FeNiAs6 in C2/m was studied in DFT (r2SCAN), where its shear modulus of elasticity equals 89 GPa and its Young's modulus equals 213 GPa.
Be19CrO20 in P-4m2 was studied in r²SCAN+U, where its shear modulus of elasticity equals 148 GPa and its Young's modulus equals 362 GPa.
Within r²SCAN+rVV10, KTlIn2Se4 in #97 is found to have a shear modulus of elasticity of 17 GPa and a Young's modulus of 43 GPa.
Mg2FeGaAl2O8 in #17 was studied in r²SCAN+U, where its shear modulus of elasticity equals 93 GPa and its Young's modulus equals 239 GPa.
Within r²SCAN+U, SrNiCo2O6 in #63 is found to have a shear modulus of elasticity of 65 GPa and a Young's modulus of 166 GPa.
Within DFT (PBEsol), Ti2NbN4 in #65 is found to have a shear modulus of elasticity of 161 GPa and a Young's modulus of 388 GPa.
Hf3RhO in Cmcm was studied in DFT (PBEsol), where its shear modulus of elasticity equals 85 GPa and its Young's modulus equals 221 GPa.
Within DFT (r2SCAN), ZnAl2GeN4 in #111 is found to have a shear modulus of elasticity of 118 GPa and a Young's modulus of 297 GPa.
Within DFT (r2SCAN), vanadium disilicide in #22 is found to have a shear modulus of elasticity of 148 GPa and a Young's modulus of 353 GPa. As measured, VSi2 (P6222) has a shear modulus of 147.9 GPa (single crystal, Hill average of measured single-crystal elastic constants) and a Young's modulus of 342.6 GPa (single crystal, Hill average of measured single-crystal elastic constants).
Within r²SCAN+rVV10, Ca6PdSi2 in #189 is found to have a shear modulus of elasticity of 12 GPa and a Young's modulus of 32 GPa.
CsNiCuP2 in #129 was studied in DFT (r2SCAN), where its shear modulus of elasticity equals 25 GPa and its Young's modulus equals 62 GPa.
Within DFT (r2SCAN), barium tritelluride in #113 is found to have a shear modulus of elasticity of 17 GPa and a Young's modulus of 42 GPa.
Within DFT (r2SCAN), Sr2RhCd in #11 is found to have a shear modulus of elasticity of 16 GPa and a Young's modulus of 42 GPa.
KFeSiO4 in #4 was studied in r²SCAN+U+rVV10, where its shear modulus of elasticity equals 25 GPa and its Young's modulus equals 65 GPa.
Within DFT (r2SCAN), Sc2Ru3In in #164 is found to have a shear modulus of elasticity of 70 GPa and a Young's modulus of 183 GPa.
TaWCuAl5 in #25 was studied in DFT (r2SCAN), where its shear modulus of elasticity equals 107 GPa and its Young's modulus equals 261 GPa.
ordered Cd0.5Zn0.5Sb in #14 was studied in DFT (r2SCAN), where its shear modulus of elasticity equals 27 GPa and its Young's modulus equals 68 GPa.
Within r²SCAN+rVV10, ZnBe2Se3 in #44 is found to have a shear modulus of elasticity of 46 GPa and a Young's modulus of 114 GPa.
Within DFT (r2SCAN), WOI4 in #87 is found to have a shear modulus of elasticity of 12 GPa and a Young's modulus of 31 GPa.
Sr2YN2 in #166 was studied in DFT (r2SCAN), where its shear modulus of elasticity equals 16 GPa and its Young's modulus equals 43 GPa.
Within r²SCAN+rVV10, ZrTa2S6 in #162 is found to have a shear modulus of elasticity of 32 GPa and a Young's modulus of 77 GPa.
Ga4GeSi2As6Se3 in #5 was studied in DFT (r2SCAN), where its shear modulus of elasticity equals 34 GPa and its Young's modulus equals 84 GPa.
SrCuZnAl3 in P-6m2 was studied in DFT (PBEsol), where its shear modulus of elasticity equals 47 GPa and its Young's modulus equals 116 GPa.
ordered W0.5Mo0.5 in #227 was studied in DFT (r2SCAN), where its shear modulus of elasticity equals 145 GPa and its Young's modulus equals 375 GPa.
CoNiGe4 in #123 was studied in DFT (r2SCAN), where its shear modulus of elasticity equals 47 GPa and its Young's modulus equals 127 GPa.
Hf2Fe3Co in R-3m was studied in DFT (r2SCAN), where its shear modulus of elasticity equals 87 GPa and its Young's modulus equals 221 GPa.
RhBO3 in #182 was studied in DFT (r2SCAN), where its shear modulus of elasticity equals 129 GPa and its Young's modulus equals 324 GPa.
RuOCl4 in #79 was studied in r²SCAN+rVV10, where its shear modulus of elasticity equals 7 GPa and its Young's modulus equals 17 GPa.
Within DFT (r2SCAN), MgAgAl in #63 is found to have a shear modulus of elasticity of 38 GPa and a Young's modulus of 99 GPa.
MgPtSi in #62 was studied in DFT (r2SCAN), where its shear modulus of elasticity equals 37 GPa and its Young's modulus equals 102 GPa.
ZnGe2Se in #160 was studied in r²SCAN+rVV10, where its shear modulus of elasticity equals 41 GPa and its Young's modulus equals 103 GPa.
Within r²SCAN+U, FeCr3O6 in #146 is found to have a shear modulus of elasticity of 115 GPa and a Young's modulus of 295 GPa.